Computed values

Q: What does r2SCAN+U+rVV10 give for VOBr2 (space group Imm2)?
A: The volume is 21.2 Å³/atom.

Task: estimate the DFT (r2SCAN) result for rhombohedral MnPd(CN)2 (space group R-3m, rhombohedral).
Answer: net moment 0.00 μB/atom

Q: What does DFT (r2SCAN) give for triclinic In4Sn3O12 (space group P-1, triclinic)?
A: The energy of formation is -1.83 eV/atom.

Q: What does the learned potential PET-MAD, at its own relaxed structure and not DFT's give for tetragonal CsPb2F6 (space group P4mm, tetragonal)?
A: The volume in a learned potential, at its own relaxed structure is 23.21 Å³ per atom, the formation energy in a learned potential, at its own relaxed structures is -2.541 eV per atom and the energy above rivals in a learned potential, at its own relaxed structures is 89 meV per atom.

Q: What does DFT (r2SCAN) give for Ta2Co21B6 (space group Fm-3m)?
A: The volume is 9.8 Å³/atom.

Q: What does hybrid DFT (HSE06) give for NaBaAs (space group P63/mmc)?
A: The volume is 30.3 Å³/atom.

Q: What does a fit to the RPA's screening (on r2SCAN's bands) give for monoclinic KSeH (space group P21/m, monoclinic)?
A: The inverse range of the screening is 1.17 Å⁻¹.

Q: What does DFT (r2SCAN) give for Ba3Mn2Ni4P6 (space group I4/mmm)?
A: The energy of formation is -0.93 eV/atom.

Q: What does DFT-PBE give for SiS2 (space group Fdd2)?
A: The volume is 26.8 Å³/atom.
Experiment gives SiS2 (I-42d) a volume of 21.34 Å³/atom (diffraction).

Q: What does PBEsol+DMFT at 600 K with a fixed double counting, paramagnetic give for VO2(B) (space group C2/m) (double counting: fixed, kelvin: 600)?
A: The paramagnet's gap by DMFT is 0.0 eV, the mass enhancement by DMFT is 3.6, the electronic heat capacity coefficient γ by DMFT, per formula unit is 31.9 mJ/(mol K²), the paramagnet's largest lasting local moment along one axis by DMFT is 1.1 μB and the largest instantaneous local moment along one axis by DMFT is 1.75 μB.
When VO2 (C2/m) is measured, the band gap is 0.6 eV (give or take 0.1, in a phase that strain holds, at an unstated temperature, by infrared spectroscopy and ellipsometry, on a twinned crystal).

Task: estimate the DFT-PBE result for monoclinic NaAlH4 (space group C2, monoclinic).
Answer: shear modulus 6 GPa and Young's modulus 16 GPa

Task: estimate the PBEsol+DMFT at 600 K result for orthorhombic CsSmMnSe3 (space group Cmcm, orthorhombic) (remark: 4f levels left out).
Answer: magnetic ions' share of the states at the poorer edge of that gap 23 %

Task: estimate the DFT (r2SCAN) result for rhombohedral PdPtF6 (space group R-3, rhombohedral).
Answer: shear modulus 22 GPa and Young's modulus 56 GPa

Q: What does DFT (r2SCAN) give for trigonal Li2CaCr2O8 (space group P-3, trigonal)?
A: The density is 2.61 g/cm³, the energy above competing phases is 22 meV/atom and the cohesive energy is 4.99 eV/atom.

Q: What does DD-r2SCANH with spin-orbit coupling give for trigonal YAgSe2 (space group P-3m1, trigonal)?
A: The calculated band gap is 1.86 eV.

Q: What does r2SCAN+rVV10 give for rhombohedral MgIn2Se4 (space group R-3m, rhombohedral)?
A: The energy of formation is -0.92 eV/atom.

Task: estimate the r2SCANh result for tetragonal InAlP2 (space group P-4m2, tetragonal).
Answer: calculated band gap 2.37 eV
In experiments on Al0.5In0.5P (alloy, F-43m), the smallest direct gap is 2.69 eV (film, 5 K).

Q: What does DFT (r2SCAN) give for orthorhombic Rb2NiP2 (space group Cmcm, orthorhombic)?
A: The volume is 27.8 Å³/atom.

Q: What does hybrid DFT (HSE06) give for tetragonal KInSn2 (space group I-42d, tetragonal)?
A: The calculated least direct gap is 0.81 eV.

Task: estimate the r2SCAN+rVV10 result for AlSCl (space group Pmn21).
Answer: volume 23.4 Å³/atom

Task: estimate the r2SCAN+U+rVV10 result for tetragonal CsFeO2 (space group I-42d, tetragonal).
Answer: density 5.04 g/cm³

Q: What does DFT (r2SCAN) give for trigonal Cs2La(N3)Te2 (space group P-3m1, trigonal)?
A: The calculated least direct gap is 2.67 eV.

Q: What does r2SCAN+U give for AgFeOF2 (space group P63/mmc)?
A: The volume is 13.3 Å³/atom.

Task: estimate the PBEsol, from the elastic constants result for RbTlS (space group C2/m).
Answer: longitudinal sound speed of a polycrystal 1.89 km/s, shear sound speed of a polycrystal 1.16 km/s and Debye temperature from the elastic constants 110 K

Q: What does DFT-PBE give for Zr2PTe2 (space group R-3m)?
A: The calculated band gap is 0.00 eV.

Q: What does DFT (r2SCAN) give for Cu2PO4 (space group I-42m)?
A: The largest atomic moment is 0.39 μB, the magnetisation is 0.14 T, the size of the spin polarisation at Fermi level is 100 % and the lead of parallel spins over the best other order is 7 meV per magnetic atom.

Q: What does hybrid DFT (HSE06) give for monoclinic TlGa4As2P3 (space group C2, monoclinic)?
A: The calculated least direct gap is 1.53 eV.

Q: What does r2SCAN+rVV10 give for orthorhombic Sr2CuAuAs2 (space group Pmmn, orthorhombic)?
A: The energy of formation is -1.00 eV/atom.

Task: estimate the r2SCAN+U result for cubic Cs2CoPdF6 (space group Fm-3m, cubic).
Answer: volume 15.9 Å³/atom

Q: What does DFT-PBE give for orthorhombic CaGe2F6 (space group Pmn21, orthorhombic)?
A: The density is 2.33 g/cm³ and the cohesive energy is 4.54 eV/atom.

Task: estimate the r2SCAN+rVV10 result for triclinic Cs2BeCrCl6 (space group P-1, triclinic).
Answer: largest atomic moment 3.37 μB, magnetisation 0.00 T and lead of parallel spins over the best other order -70 meV per magnetic atom

Task: estimate the PBEsol+DMFT at 600 K with a fixed double counting, paramagnetic result for tetragonal ZrTiAs (space group I4/mmm, tetragonal).
Answer: paramagnet's gap by DMFT 0.0 eV, mass enhancement by DMFT 1.2, electronic heat capacity coefficient γ by DMFT, per formula unit 4.4 mJ/(mol K²), largest instantaneous local moment along one axis by DMFT 1.65 μB and paramagnet's largest lasting local moment along one axis by DMFT 0.2 μB